Computed values

MgCdZn4Se6 (space group P3m1) | DFT (PBEsol) | formation energy -0.7 eV/atom
ordered Sc₀.₅Ga₀.₂₅Al₀.₂₅N (space group No. 82), +3% axial strain in the [110] direction | r2SCAN meta-GGA | energy relative to the unstrained cell 4.332 meV/atom | uniaxial stress, positive in tension 3.526 GPa
MgO₈S₂Sr (space group No. 148) | r2SCAN meta-GGA | volume 12 Å³/atom
Al4Zr2C5 (space group R-3m), -0.75% biaxial strain in the (10-10) plane | DFT (PBEsol) | calculated band gap 0.0 eV
Rn (space group No. 229), at 1.5 gigapascals | HSE06+D3 | lattice constant a 4.825 Å | density 6.564 g/cm³ | mean distance to the nearest neighbour 4.179 Å | shortest distance from Rn to its first shell of neighbours 4.179 Å | longest distance from Rn to its first shell of neighbours 4.179 Å | change in volume -26.93 %
TiSnPtS6 (space group R3), +2% biaxial strain in the (0001) plane, other dimensions held | rev-vdW-DF2 | mean electron effective mass 1.16 m_e
Ru₃V₅ (space group No. 123) | TPSS (remark: doubtful: it includes the strain energy of another functional's geometry) | formation energy -0.3 eV/atom
Na6Si2O7 (space group P2/c) | r2SCAN meta-GGA | mean electron effective mass 0.49 m_e
Cd₂Sn₃VZn (space group No. 12) | DFT (PBEsol) (remark: not the ground state) | density 7.545 g/cm³ | mean distance to the nearest neighbour 2.935 Å | lattice constant a 9.759 Å | lattice constant b 6.536 Å | lattice constant c 5.869 Å | β of the conventional cell 124.9 °
Al₂Mn₂Si (space group No. 164) | mBEEF | net magnetic moment 0.9 μB/atom
ordered Mg₀.₂Hg₀.₄Zn₀.₄S (space group No. 20) | DFT-LDA | mean electron effective mass 0.12 m_e
bismuthyl iodide, two-dimensional structure | DFT (PBEsol) | formation energy -1.1 eV/atom
Ni4AuIn (space group C2/m), at 7.5 GPa | BEEF-vdW | density of states within about 0.2 eV of the Fermi level 1.228 states/eV per atom
Ta5Mo3N8 (space group Amm2) | r2SCAN meta-GGA | density of states within about 0.4 eV of the Fermi level 0.392 states/eV per atom | shear modulus (Hill average) 193.1 GPa | Young's modulus (Hill average) 491.3 GPa | Poisson's ratio (Hill average) 0.272 | longitudinal speed of sound in a polycrystal 6.877 km/s | transverse speed of sound in a polycrystal 3.850 km/s
AlCr₂O₆Sb (space group No. 146) | DFT (PBEsol) | elastic constant C33 231.8 GPa | elastic constant C44 91.46 GPa | largest spin moment on one atom 2.541 μB | Poisson's ratio (Hill average) 0.322 | longitudinal speed of sound in a polycrystal 7.307 km/s | transverse speed of sound in a polycrystal 3.741 km/s
Na4KI5 (space group R-3m), on the lattice of Na4AgI5 | DFT (PBEsol) | calculated band gap 3.8 eV
KPSn (space group No. 186) | WC | calculated band gap 0.8 eV
HgPb₂S₅Sn₂ (space group No. 8) | DFT (PBEsol) | mean distance from the S site to its 6 nearest neighbours 2.892 Å
α-molybdenum(IV) telluride, applied [112̄0]–[0001] shear of +1.5% | rVV10 | energy relative to the unstrained cell 0.301 meV/atom | shear stress 0.233 GPa
AlK₂O₆Ta (space group No. 225), -4.5% axial strain in the [001] direction | HSE06 hybrid DFT | density of states within about 0.2 eV of the Fermi level 0.436 states/eV per atom | energy relative to the unstrained cell 22.83 meV/atom | uniaxial stress, positive in tension -14.86 GPa
Au₂BrCl₃Cs₃I (space group No. 119) | B1WC | calculated smallest direct gap 2.188 eV
MgPb₂SnTe₄ (space group No. 160) | PET-OMAD-S (machine-learned potential) | shear modulus (Hill average) 21.31 GPa | Young's modulus (Hill average) 54.63 GPa | elastic constant C11 66.35 GPa | elastic constant C12 23.68 GPa | elastic constant C13 33.54 GPa | elastic constant C33 61.24 GPa
Bi₂InO₆Y (space group No. 7), +2.4% (001) biaxial strain | DFT (PBEsol) | calculated band gap 2.8 eV
CGeSi (space group No. 164), -1.2% (0001) biaxial strain | rev-vdW-DF2 | volume 15 Å³/atom
TaMoCo5Cu (space group P4/mmm) | DFT (PBEsol) | volume 12 Å³/atom
CuNbO₃ (space group No. 12), +4.5% axial strain in the [100] direction | r2SCAN meta-GGA | volume 14 Å³/atom; vs observed: unstrained CuNbO3 (C2/m): volume 13.54 Å³/atom (diffraction)
ClLi₄N (space group No. 166), -1.5% (101̄0) biaxial strain | DFT (PBEsol) | volume 12 Å³/atom
Cr₅Ir (space group No. 123), -2% (100) biaxial strain | DFT (PBEsol) | volume 11 Å³/atom
CsBrCl2 (space group P63/mmc) | r2SCAN meta-GGA | volume 51 Å³/atom
C12H16CdN2S8 (space group C2/m), +1.6% biaxial strain in the (010) plane, other dimensions held | DSH | calculated smallest direct gap 3.726 eV
Ta2S5 (space group Cmmm) | DFT (PBEsol) | lowest optical phonon at the zone centre (negative if imaginary) -69.67 cm⁻¹
S₆SnTiZr (space group No. 148), R3̄ ordering, 100% unlike pairs | r²SCAN+D3(BJ) | mean electron effective mass 0.76 m_e